Calculated properties

| Compound | Symmetry | Theory | Calculated lowest direct bandgap [eV] | measured |
|---|---|---|---|---|
| YTaN2O | P3221 | r²SCAN | 2.162 | YTaN2O (alloy, Pnma): band gap = 2.1 eV (diffuse reflectance) |